Calculated properties

WSiC₂ (space group No. 6); GGA-PBE; heat of formation 0.29 eV atom⁻¹
ordered Ta₀.₅Nb₀.₅MoCo₆ (space group No. 187), -0.5% (0001) biaxial strain; GGA-PBE; strain perpendicular to the (0001) plane 0.305 %
Ta₅Ge₃ (space group No. 140); GGA-PBE; calculated density 13.88 g/cm³; average nearest-neighbor distance ⟨d_NN⟩ 2.668 Å; lattice constant a 10.16 Å; c-axis length 5.200 Å; first-shell ⟨d⟩ at the Ta site 2.889 Å [measured: a = 6.6, c = 12.01 Å (α, tetragonal)]
cinnabar-type HgSe (space group P3221); rev-vdW-DF2; lowest zone-centre optic mode frequency (negative when imaginary) 26.39 cm-1
Pt₅La (space group No. 191); MACE-MPA-0 (machine-learned potential); average volume per atom 19.1 Å3/atom [measured: volume = 18.42 Å³/atom (diffraction)]
ordered ZnSn₀.₅Ge₀.₅O₃ (space group No. 146), at a pressure of 4 GPa; GGA-PBEsol; average volume per atom 10.4 Å3/atom
NbSiC₂ (space group No. 156), -1% (0001) biaxial strain; PET-MAD-S 1.6 (machine-learned potential); strain-induced change in total energy 3.076 meV/atom; mean biaxial stress (tension positive) -3.958 GPa
RuPdPtCo (space group No. 47); PET-OMat-S (machine-learned potential); lowest zone-centre optic mode frequency (negative when imaginary) 113.0 cm-1
ordered Ga₀.₅Al₀.₅BN₂ (space group No. 187), at a pressure of 4 GPa; PBE+D3(BJ); electron effective mass m* 0.58 mₑ
ordered Ga₀.₅Al₀.₅N (space group No. 156), -2.4% (0001) biaxial strain; GGA-PBE (remark: without LO-TO splitting); maximum zone-center phonon frequency (no LO-TO splitting) 705 cm-1
IrTaO₄ (space group No. 14); r²SCAN (remark: doubtful); hole effective mass m_h* harmonically averaged over directions 1.187 mₑ
PdPtCs₄ (space group No. 166); r²SCAN; electron effective mass m* 0.54 mₑ